Calculated properties

1. In5P4Sb in Imm2: PBEsol (remark: without LO-TO splitting) highest phonon wavenumber at q = 0 (without LO–TO splitting) 327 cm-1
2. BrCl₃GeNa₂ in #38: HSE06 calculated bandgap 3.9 eV
3. AgInSe₄Si in #82: r²SCAN+SOC average volume per atom 26 A^3/atom
4. I₄KLi₂Rb in #38: r2SCAN average volume per atom 39 A^3/atom
5. BCa₃O₃P in #194: HSE06 calculated bandgap 3.3 eV
6. AuLa₃S₆ in #2, (001)-plane biaxial strain: -3.6%: HSE06 calculated lowest direct bandgap 1.818 eV, strain energy E_s 23.16 meV atom⁻¹, avg. in-plane stress (+ = tension) -4.061 GPa
7. Bi₃PdZr₂ in #115, with the lattice vectors of Zr₂PdSb₃: HSE06 (remark: without LO-TO splitting) highest phonon wavenumber at q = 0 (without LO–TO splitting) 196 cm-1
8. Sc3AsSe3Te3 in R3m: DD-r²SCANH calculated bandgap 0.7 eV
9. Cs2PdBr3Cl in Amm2: PET-MAD-S 1.6+D3(BJ) (machine-learned potential) average volume per atom 40 A^3/atom
10. Hg₃Se₂Te₂Zn in #25: AM05 ΔH_f -0.3 eV/atom
11. Cd₂MgN₄W in #121: HSE06 calculated bandgap 2.4 eV
12. AlHfTa in #46: PBEsol incompressibility 150 GPa
13. Hf₃Si₅ in #189: vdW-DF-C09 density of states within about 0.2 eV of the Fermi energy 0.492 states/eV per atom
14. Cu₂RuW in #139: r2SCAN density of states within about 0.2 eV of the Fermi energy 0.502 states/eV per atom, average electron speed at the Fermi level 5.396 10⁵ m/s, orientationally averaged unscreened plasma frequency 5.844 eV, intraband plasma frequency ω_p (E ∥ ab) 6.612 eV, c-axis Drude plasma frequency 3.875 eV, ⟨ρλ⟩ (orientational average) 9.156 10⁻¹⁶ Ω m²
15. Bi₂SSb₂SeTe₄ in #8, +2% [001] uniaxial strain, lateral dimensions fixed: rVV10 calculated bandgap 0.2 eV
16. InN₆Sc₂Y₃ in #123: LDA (remark: doubtful: it includes the strain energy of another functional's geometry) ΔH_f -1.8 eV/atom
17. InGa4N5 in I-4: PET-OMAD-S (machine-learned potential) frequency of the lowest Γ-point optical mode (negative values denote imaginary frequencies) 148.5 cm-1, average lattice thermal conductivity at 300 K 65.18 W/m·K, κ_L (⊥ c, 300 K) 65.31 W/m·K, phonon thermal conductivity along the c-axis at 300 K 64.91 W/m·K, directionally averaged lattice thermal conductivity at 300 K without isotope scattering 70.47 W/m·K [measured: InGa4N5 (alloy, P63mc): thermal conductivity 4.7 W/(m K) (film, doped, 125 nm, along c, 295 K, time-domain thermoreflectance)]
18. Cl₂HK in #140: r2SCAN average volume per atom 23 A^3/atom
19. AlGaLa₆Zn₄ in #139: PBEsol density of states within about 0.4 eV of the Fermi energy 0.886 states/eV per atom
20. BeZnGe2As4 in I-4: HSE06 conduction-band effective mass 0.21 m₀
21. BN in #42: r²SCAN+rVV10 average volume per atom 9 A^3/atom [measured: BN (F-43m): volume 5.91 Å³/atom (diffraction)]
22. Ge2BiGaTe5 in Cm: r2SCAN average volume per atom 33 A^3/atom
23. Al₃AsTe₂ in #12: HSE06 calculated bandgap 0.0 eV
24. HfMoPtS₆ in #156: rVV10 frequency of the lowest Γ-point optical mode (negative values denote imaginary frequencies) 23.86 cm-1